## zinc-blende GaAs (space group F-43m), (110) surface, 18.3 Å film
HSE06@PBE results
ionisation energy: 5.23 eV
lab value: ionisation energy = 5.5 eV (zinc blende, single crystal, (110) face, cleaved in UHV)

## TiO2(B) (space group C2/m), (100) surface, 11.8 Å film
DFT-PBEsol results
remark: doubtful: it includes the strain energy of another functional's geometry
surface energy per unit area: 0.79 J m-2
lab value: TiO2 (rutile, P42/mnm): mean surface energy = 2.2 J/m² (calorimetry)

## 1T-tin diselenide (space group #164)
r2SCAN+rVV10 results
calculated min. direct gap: 1.473 eV
lab value: smallest direct gap = 1.62 eV (optical measurement)

## (110) PtNiZn2 surface (space group #47), film 4.3 angstroms in thickness
DFT-r2SCAN results
work function φ: 4.71 eV

## (001) monoclinic zirconia surface, film 5.2 angstroms in thickness
HSE06@PBE results
calculated band gap: 5.86 eV
lab value: bulk ZrO2 (P21/c): band gap = 5.3 eV

## zirconium nitride chloride, freestanding sheet
DFT-r2SCAN results
electron affinity (EA): 4.46 eV

## (11-20) B2NP surface (space group #160), film 5.8 angstroms in thickness
DFT-PBEsol results
electron affinity (EA): 4.25 eV

## Al4As3P (space group #215)
PBE+D3(BJ) results
polycrystalline longitudinal elastic wave velocity vl: 6.226 km/s
transverse acoustic velocity vT in polycrystalline form: 3.514 km/s
θD^el: 414.7 K

## Fe3Ga, (111)-oriented film, approximately 8 Å thick
DFT-PBE results
lattice constant a: 5.180 angstrom
average nearest-neighbour interatomic distance: 2.523 angstrom
thickness excluding van der Waals radii: 6.806 angstrom

## (110) SnGe surface (space group #216), H-terminated 11.0 Å slab
DFT-PBE results
ionisation energy: 4.47 eV

## CdZn2Te3 (space group P63mc), Cu substituting for Zn (site 1 of 2), 1 in 12
DFT-r2SCAN results
lattice constant a: 4.386 angstrom
c: 21.93 angstrom
mean dopant–neighbour distance over the 4 closest atoms: 2.604 angstrom
lattice volume change on a per-atom basis: -0.932 %

## (110) WMoGe2Si2 surface (space group #99), film 9.3 angstroms in thickness
DFT-PBE results
average nearest-neighbour interatomic distance: 2.565 angstrom
film thickness (nucleus to nucleus): 7.348 angstrom
shortest interatomic distance d_min: 2.513 angstrom

## GaAl3N2P2 (space group Pm), neutral Al vacancy (site 3 of 3), 32-atom cell
PBE+D3 results
remark: doubtful: the moment doesn't fit the electron count, so bands are partly filled on this k-mesh
total spin magnetic moment of the cell: 1.327 Bohr magnetons
largest atomic spin magnetic moment: 0.349 Bohr magnetons

## HfSnSi2O8 (space group #119)
DFT-PBE results
heat of formation: -2.64 eV atom⁻¹

## InAlO3 (space group R32)
DFT-PBE results
remark: doubtful
harmonic average of the effective mass of holes over crystal directions: 1.849 m_0

## ferrous chloride (space group #166)
DFT-r2SCAN results
density of states within about 0.2 eV of the Fermi energy: 0.712 states/eV per atom
mean Fermi speed: 1.638 10⁵ m/s
spin polarization around the Fermi energy: -100 %
largest atomic spin magnetic moment: 3.523 Bohr magnetons
lab value: ordered moment = 4.5 μB (CdCl2 type, for Fe, extrapolated to 0 K)

## (10-10) PtAu surface (space group #166), film 4.1 angstroms in thickness
MACE-MPA-0 (machine-learned potential) results
surface energy per unit area: 1.18 J m-2

## chalcopyrite cadmium germanium arsenide, substitutional Sn on the As site, 1-in-16 replacement
DFT-r2SCAN results
lattice constant a: 5.991 angstrom
c: 11.47 angstrom
mean dopant–neighbour distance over the 4 closest atoms: 2.705 angstrom
lattice volume change on a per-atom basis: 1.691 %

## (11-20) magnesium silicon nitride surface (space group #156), film 7.8 angstroms in thickness
DFT-PBE results
surface energy per unit area: 0.88 J m-2

## (110) cesium hexafluorosilicate surface (space group #225), film 6.3 angstroms in thickness
PET-MAD-S 1.6 (machine-learned potential) results
surface energy per unit area: 0.21 J m-2

## (100) Ga6P3Sb2As surface (space group #5), film 6.1 angstroms in thickness
PET-OMat-S+D3(BJ) (machine-learned potential) results
surface energy per unit area: 0.76 J m-2

## W4MoN5 (space group #38)
PET-OMAD-S (machine-learned potential) results
B0: 353 GPa

## Na2ReI4Br2, sheet
DFT-r2SCAN results
magnetic moment per atom: 0.33 Bohr magnetons per atom

## Hf3ZrN4 (space group #221)
DFT-PBE results
density of states within about 0.4 eV of the Fermi energy: 0.309 states/eV per atom